Calculated properties

When C4H9CdCl3N2O (#14) is calculated with r2SCAN+rVV10, the calculated E_g is 4.6 eV.
We ran r2SCAN+rVV10 shifted to the HSE06 gap on TlCmTe2 (#166) and found that its calculated energy difference ΔE (absorption onset minus band gap) is 0.82 eV, its direct absorption onset at α = 10 μm⁻¹ is 2.27 eV, its direct contribution to the absorption coefficient at 589 nm is 4.5 per μm and its ideal solar cell efficiency η (thickness L = 0.5 μm, direct absorption) is 13.5 %.
We ran DFT (r2SCAN) on NiAs-type BaO and found that its number of electrons in occupied 5p states per Ba atom is 5.9, its Ba 5p-band center vs. VBM (occupied states) is -11.05 eV, its number of electrons in occupied 2p states per O atom is 5.4 and its O 2p-band center vs. VBM (occupied states) is -0.93 eV.
We ran DFT (r2SCAN) on Y8IrGa2 (C2/m) and found that its imaginary part of the interband dielectric function at 0.5 eV is 50, its imaginary part of the interband dielectric function at 0.75 eV is 43, its imaginary part of the interband dielectric function at 1 eV is 36, its imaginary part of the interband dielectric function at 1.25 eV is 27, its imaginary part of the interband dielectric function at 1.5 eV is 24 and its imaginary part of the interband dielectric function at 2 eV is 18.
We ran DFT (r2SCAN) on gallium iridium oxide (GaIr2O6) (#150) and found that its gallium 4s density of states at the Fermi energy per eV per gallium atom is 0.010, its gallium 4p density of states at the Fermi energy per eV per gallium atom is 0.024, its iridium 5d density of states at the Fermi energy per eV per iridium atom is 1.08 and its oxygen 2p density of states at the Fermi energy per eV per oxygen atom is 0.32.
We ran r2SCAN+rVV10 on As3La8SeTe4 (#166) and found that its avg. Bader vol. (La) is 24.0 Å^3, its avg. Bader vol. (As) is 35.5 Å^3, its avg. Bader vol. (Te) is 42.5 Å^3 and its avg. Bader vol. (Se) is 33.8 Å^3.
We ran r2SCAN+rVV10 on C10H9N3OS (P-1) and found that its m_e* is 13.00 m₀.
We ran r2SCAN+rVV10 shifted to the HSE06 gap on C6H8O4 (#2) and found that its static refractive index n(0) is 1.65, its electronic contribution to the dielectric constant is 2.71, its refractive index n (λ = 589 nm) is 1.67, its optical birefringence (λ → ∞) is 0.339, its birefringence value (Δn) at λ = 589 nm is 0.382 and its Abbe value is 31.
When C30H36S4 (#2) is calculated with r2SCAN+rVV10, the atomic volume is 9 A^3/atom. In the lab, it shows a volume of 9.75 Å³/atom (293 K, diffraction).
When C6H4CdN2O4S3 (#19) is calculated with r2SCAN+rVV10, the number of electrons in occupied 4d states per Cd atom is 10, the Cd 4d-band center vs. VBM (occupied states) is -6.44 eV, the number of electrons in occupied 2p states per C atom is 2.3, the C 2p-band center vs. VBM (occupied states) is -5.41 eV, the number of electrons in occupied 2p states per O atom is 4.7 and the O 2p-band center vs. VBM (occupied states) is -3.34 eV.
We ran r2SCAN+rVV10 on potassium indium bromide (KInBr3) (#147) and found that its Br 4p-band center vs. VBM (occupied states) is -1.56 eV.
When intermetallic YCuAu (#63) is calculated with DFT (r2SCAN), the calculated band gap with SOC is 0.00 eV.
When NiPtF6 (R-3) is calculated with r2SCAN+U, the mean Bader charge on nickel atoms is 1.55 e, the mean Bader charge on platinum atoms is 2.07 e and the mean Bader charge on fluorine atoms is -0.60 e.
When the 193Ir Mössbauer spectrum of Ca3Ir3Zn (Cmcm) is calculated with DFT (r2SCAN), the average isomer shift relative to Ir metal is 1.91 mm/s.
When sodium yttrium scandium telluride (Na3Y2ScTe6) (#12) is calculated with r2SCAN+rVV10 shifted to the HSE06 gap, the static refractive index n(0) is 2.65, the electronic contribution to the dielectric constant is 7.00, the refractive index n (λ = 589 nm) is 3.05, the optical birefringence (λ → ∞) is 0.191, the birefringence value (Δn) at λ = 589 nm is 0.396 and the direct absorption onset at α = 1 μm⁻¹ is 2.41 eV.
When strontium copper aluminum silicide (Sr2Cu4AlSi) (#164) is calculated with DFT (r2SCAN), the avg. Bader vol. (Sr) is 21.1 Å^3, the avg. Bader vol. (Cu) is 20.6 Å^3, the avg. Bader vol. (Al) is 13.6 Å^3 and the avg. Bader vol. (Si) is 24.3 Å^3.
When CeNa3Sb2Te6 (#12) is calculated with r2SCAN+rVV10 shifted to the HSE06 gap, the calculated energy difference ΔE (absorption onset minus band gap) is 0.74 eV, the direct absorption onset at α = 10 μm⁻¹ is 2.84 eV, the direct contribution to the absorption coefficient at 589 nm is 0.050 per μm and the ideal solar cell efficiency η (thickness L = 0.5 μm, direct absorption) is 8.1 %.
When intermetallic UMn4Al8 (#139) is calculated with DFT (r2SCAN), the absolute value of the spin moment μ_S at the U site (SOC included) is 2.29 Bohr magnetons, the absolute value of the spin moment μ_S at the Mn site (SOC included) is 2.85 Bohr magnetons and the total spin mag. moment incl. SO coupling is 8.18 μB per formula unit.
We ran DFT (r2SCAN) on the 99Ru Mössbauer spectrum of LaMg3Ru (P21/m) and found that its δ_IS (Ru, rel. to Ru metal) is -0.38 mm/s, its quadrupole coupling eQV_zz at the Ru site is 1.18 mm/s, its electric field gradient V_zz at Ru is 15.2 ×10²¹ V/m² and its η_Q(Ru) is 0.20.
When C18H14Te (#15) is calculated with hybrid DFT (HSE06), the calculated E_g is 3.3 eV.
When ordered W0.5Mo0.5Ni3 (#25) is calculated with DFT (r2SCAN), the abs. cross section per particle volume (small sphere in water, 400–700 nm) is 6.9 μm²/μm³ and the abs. cross section per particle volume (small sphere in water, 700–1350 nm) is 2.6 μm²/μm³.
We ran DFT (r2SCAN) on lanthanum iron carbide (LaFeC) (#12) and found that its electric field gradient V_zz at La is -13.1 ×10²¹ V/m², its η_Q(La) is 0.67, its absolute value of the nuclear quadrupole coupling constant of lanthanum is 65.2 MHz, its highest La NQR frequency is 13.3 MHz, its electric field gradient V_zz at Fe is -7.78 ×10²¹ V/m² and its η_Q(Fe) is 0.77.
When lanthanum rhodium boride (LaRh2B2) (#139) is calculated with DFT (r2SCAN), the formation enthalpy is -0.7 eV/atom.
When AsS2Sc4Se (#10) is calculated with DFT (r2SCAN), the 11 component of the elastic stiffness tensor in Voigt notation is 174 GPa, the 12 component of the elastic stiffness tensor in Voigt notation is 51.3 GPa, the 13 component of the elastic stiffness tensor in Voigt notation is 67.0 GPa, the 22 component of the elastic stiffness tensor in Voigt notation is 171 GPa, the 23 component of the elastic stiffness tensor in Voigt notation is 66.7 GPa and the 33 component of the elastic stiffness tensor in Voigt notation is 150 GPa.
We ran DFT (r2SCAN) on intermetallic Zr2NbPd (#123) (remark: metallic, and in good metals electrons carry most of the heat) and found that its carrier thermal conductivity at room temperature according to the Wiedemann–Franz law is 26 W/(m K), its B/G ratio is 3.22, its longitudinal sound velocity is 4.85 km/s, its speed of sound (transverse waves) is 2.27 km/s, its v_m is 2.56 km/s, its Debye temperature (Θ_D) is 284 K and its minimum lattice thermal conductivity is 0.73 W/(m K).
When ordered In0.5Al0.5I2 (#11) is calculated with r2SCAN+rVV10, the 11 component of the elastic stiffness tensor in Voigt notation is 19.2 GPa, the 12 component of the elastic stiffness tensor in Voigt notation is 7.8 GPa, the 13 component of the elastic stiffness tensor in Voigt notation is 6.2 GPa, the 22 component of the elastic stiffness tensor in Voigt notation is 24.6 GPa, the 23 component of the elastic stiffness tensor in Voigt notation is 4.7 GPa and the 33 component of the elastic stiffness tensor in Voigt notation is 18.7 GPa.
When intermetallic La2Mg6Ga3 (#189) is calculated with DFT (r2SCAN), the avg. Bader vol. (La) is 26.9 Å^3, the avg. Bader vol. (Mg) is 11.6 Å^3 and the avg. Bader vol. (Ga) is 45.9 Å^3.
When scandium nickel tin silicide (Sc3Ni4Sn2Si2) (#71) is calculated with DFT (r2SCAN), the number of electrons in occupied 3d states per Sc atom is 2.0, the band center ε_3d − E_F of occupied Sc states is -2.09 eV, the number of electrons in occupied 3d states per Ni atom is 8.9, the band center ε_3d − E_F of occupied Ni states is -2.06 eV, the number of electrons in occupied 5s states per Sn atom is 1.4 and the band center ε_5s − E_F of occupied Sn states is -7.85 eV.
When barium americium sulfide (BaAm2S4) (#62) is calculated with r2SCAN+rVV10, the electric field gradient V_zz at Ba is -3.21 ×10²¹ V/m², the η_Q(Ba) is 0.16, the absolute value of the nuclear quadrupole coupling constant of barium is 18.3 MHz and the highest Ba NQR frequency is 9.19 MHz.
We ran DFT (r2SCAN) on SrNi4Ge4 (I4/m) and found that its Ni–Ge nearest-neighbor distance is 2.33 Å and its Sr–Ni nearest-neighbor distance is 3.10 Å.
We ran r2SCAN+rVV10 on rubidium sodium thorium bromide (RbNaThBr6) (#163) and found that its electric field gradient V_zz at Rb is 0.25 ×10²¹ V/m², its η_Q(Rb) is 0.00, its absolute value of the nuclear quadrupole coupling constant of rubidium is 0.805 MHz, its highest Rb NQR frequency is 0.402 MHz, its electric field gradient V_zz at Na is 0.009 ×10²¹ V/m² and its η_Q(Na) is 0.00.
We ran hybrid DFT (HSE06) on orthorhombic Cu8Se6Si and found that its calculated E_g is 1.3 eV. In experiments on Cu8Se6Si (phase matching PDF 00-039-1200, Pmn21), the band gap is 1.33 eV (film, photoluminescence).